Within r²SCAN, B3 MgSe (biaxially strained by +1.5% in the (001) plane) is found to have a calculated min. direct gap of 3.229 eV. When unstrained MgSe (zincblende, F-43m) is measured, the band gap is 4.0 eV.
orthorhombic ZnGeN2 (space group Pna2_1, No. 33) (uniaxial strain ε = +2% along [001]) was studied in WC, where its calculated min. direct gap equals 1.687 eV. Experiment gives unstrained ZnGeN2 (orthorhombic, Pna21) a band gap of 3.3 eV (direct).
Within mTASK, CH6BF4N3 (space group R3m) (at 2 GPa) is found to have a calculated min. direct gap of 7.832 eV. When CH6BF4N3 (R3m) at ambient pressure is measured, the optical gap is 6.42 eV (UV transmission cut-off edge).
Within HSE, LiScNiSi (space group F-43m, No. 216) is found to have a calculated min. direct gap of 1.352 eV, a Voigt–Reuss–Hill shear modulus of 83.29 GPa, a Young's modulus (Voigt–Reuss–Hill average) of 202.3 GPa, an elastic stiffness coefficient c11 of 203.5 GPa, an elastic stiffness coefficient c12 of 75.37 GPa and an elastic stiffness coefficient c44 of 99.27 GPa.
stannite Cu2ZnGeSe4 (space group I-42m, No. 121) (uniaxial strain ε = +3% along [110]) was studied in HSE, where its calculated min. direct gap equals 0.763 eV, its strain energy equals 4.908 meV per atom and its stress along the uniaxial loading direction (positive for tension) equals 2.387 GPa. Measurements on unstrained Cu2ZnGeSe4 (I-4) find a band gap of 1.38 eV (powder, diffuse reflectance).
anticotunnite Li2O (biaxially strained by +3% in the (100) plane) was studied in WC, where its calculated min. direct gap equals 5.100 eV.
Within r²SCAN, tetragonal CHN (space group I4mm) is found to have a calculated min. direct gap of 7.589 eV.
B4NP2As (space group Pmm2, No. 25) was studied in r²SCAN+SOC, where its calculated min. direct gap equals 0.549 eV.
Within evGW@r²SCAN, InGaSSe (space group R3m, No. 160) is found to have a calculated min. direct gap of 1.898 eV.
ordered GeS0.6Te0.4 (space group Immm, No. 71) was studied in TASK (remark: doubtful: the gap is so narrow that the bands may be crossed or inverted), where its calculated min. direct gap equals 0.147 eV.
Within WC, a two-dimensional crystal of AlSe (biaxially strained in plane by -2%) is found to have a calculated min. direct gap of 2.629 eV.
Within HSEsol, MgZn5Se2Te4 (space group P3m1, No. 156) (keeping the MgCd5Se2Te4 lattice) is found to have a calculated min. direct gap of 1.167 eV.
Ca3Y2MoO9 (space group P-3m1, No. 164) was studied in revTPSS, where its calculated min. direct gap equals 2.339 eV.
Within DFT-LDA, C18H12Br4 (space group P-1, No. 2) (under an applied pressure of 4 GPa) is found to have a calculated min. direct gap of 1.045 eV.
Within DFT-LDA, AuCl3 (space group P2_1/c, No. 14) is found to have a calculated min. direct gap of 1.058 eV.
Within HSE06+D3(BJ), Sc2Si4O11 (space group P-1) (+1.6% uniaxial strain along [100], other dimensions held) is found to have a calculated min. direct gap of 6.024 eV.